{"compound": "HfZr2Mn9", "space_group": "P3m1", "method": "r²SCAN", "net magnetization [μ_B/atom]": 0.0}
{"compound": "hexagonal gallium(II) sulfide", "method": "r²SCAN", "net magnetization [μ_B/atom]": 0.0}
{"compound": "tetragonal ordered Hf₀.₅Ti₀.₅N", "space_group": "P4/mmm, No. 123", "method": "r²SCAN", "elongation of the Wulff shape": 1.05, "flatness of the Wulff construction": 1, "percentage of total facet area from the dominant form in the equilibrium morphology [%]": 67, "Wulff-shape surface energy Σγ_hkl A_hkl/ΣA_hkl [J/m²]": 1.583, "formation energy of a 5 nm nanoparticle [eV/atom]": -1.728, "Wulff crystal sphericity": 0.81}
{"compound": "ScInS3", "space_group": "I41/amd", "system": "(001) surface", "method": "r2SCAN+rVV10", "semilocal IP [eV]": 6.25, "electron affinity χ from a semilocal functional [eV]": 4.37}
{"compound": "tetragonal CuAl₃P₂Se₂", "space_group": "P-4m2, No. 115", "system": "(001) surface plane", "method": "HSE06, as a correction to r2SCAN+rVV10", "ionization energy (HSE06) [eV]": 5.41, "HSE06 electron affinity of the most stable surface [eV]": 3.52}
{"compound": "gray arsenic", "system": "(0001) surface plane", "method": "optB86b-vdW", "surface formation energy [J/m²]": 0.3}
{"compound": "monoclinic SnGe₄O₉", "space_group": "C2, No. 5", "method": "HSE", "atomic volume [Å^3/atom]": 13}
{"compound": "Ni3S4", "space_group": "Fd-3m", "method": "r2SCAN+rVV10", "remark": "with most of the surface rearranged", "elongation of the Wulff shape": 1, "flatness of the Wulff construction": 1, "Wulff-shape surface energy Σγ_hkl A_hkl/ΣA_hkl [J/m²]": 0.949, "formation energy of a 5 nm nanoparticle [eV/atom]": -0.393}
{"compound": "triclinic Sr₄Hf₃GeO₁₂", "space_group": "P-1, No. 2", "method": "r²SCAN", "ion-clamped dielectric constant (r²SCAN)": 4.08}
{"compound": "hexagonal Sc₂MgN", "space_group": "P6₃/mmc, No. 194", "method": "LDA", "net magnetization [μ_B/atom]": 0.0}
{"compound": "Mg2GaPN4", "space_group": "Pmn21", "system": "(110) surface", "method": "r2SCAN+rVV10", "electron affinity χ from a semilocal functional [eV]": 1.38, "semilocal IP [eV]": 4.51}
{"compound": "hexagonal Ti₅Sn₃", "space_group": "P6₃/mcm, No. 193", "method": "RPBE", "remark": "−1.77 eV on another face", "E_ads of OH (RPBE) [eV]": -1.98}
{"compound": "HfZr5N5", "space_group": "C2/m", "system": "interstitial Cl", "method": "r²SCAN", "remark": "with one N atom pushed out of its site, with the framework broken", "Cl–host binding energy for a single guest atom [eV]": -0.28}
{"compound": "orthorhombic CaZn₁₀Al₂", "space_group": "Fmmm, No. 69", "system": "(101) surface plane", "method": "r²SCAN", "surface formation energy [J/m²]": 0.9}
{"compound": "chalcopyrite zinc germanium arsenide", "method": "HSE", "computed energy band gap [eV]": 1.0, "measured": "band gap = 1.15 eV"}
{"compound": "V5Mn4Os", "space_group": "P4/mmm", "method": "GGA-PBEsol", "K0 [GPa]": 275}
{"compound": "Bi4Ta2O11", "space_group": "P-1", "system": "(101) surface", "method": "r²SCAN", "ionization potential [eV]": 5.9}
{"compound": "AgMgVO4", "space_group": "Pnma", "method": "r²SCAN", "K0 [GPa]": 107}
{"compound": "monoclinic BaMo(AsO₄)₂", "space_group": "C2/m, No. 12", "method": "r²SCAN", "largest atom-resolved magnetic moment [Bohr magnetons]": 1.03, "net magnetization [T]": 0.00, "energy change from FM to the most stable non-FM ordering [meV per magnetic atom]": -20}
{"compound": "CsNbN2", "space_group": "Fd-3m", "method": "r²SCAN", "vertical energy gap from the conduction band edge to the next band up [eV]": 0.00, "minimum VB1–VB2 splitting over states near the VBM [eV]": 0.00, "hole effective mass in the lightest direction [m_0]": 0.57, "effective hole mass mh* along the direction of largest mass [m_0]": 0.57, "absolute VBM offset between spin channels [eV]": 0.00, "vertical energy spacing from the valence band edge to the next band below [eV]": 0.87}
{"compound": "monoclinic BiNiO(AsO₄)", "space_group": "P2₁/c, No. 14", "method": "r2SCAN+U", "shear modulus G [GPa]": 45, "elastic modulus [GPa]": 115}
{"compound": "SiCCl3F3", "space_group": "P21/c", "system": "(110) surface", "method": "r²SCAN", "surface formation energy [J/m²]": 0.0}
{"compound": "triclinic MoSb₂O₆", "space_group": "P-1, No. 2", "method": "DD-RSH-CAM with spin-orbit coupling", "computed energy band gap [eV]": 2.9}
{"compound": "α-strontium metasilicate", "space_group": "C2/c, No. 15", "system": "(11-1) surface plane", "method": "r2SCAN+rVV10", "surface formation energy [J/m²]": 1.0}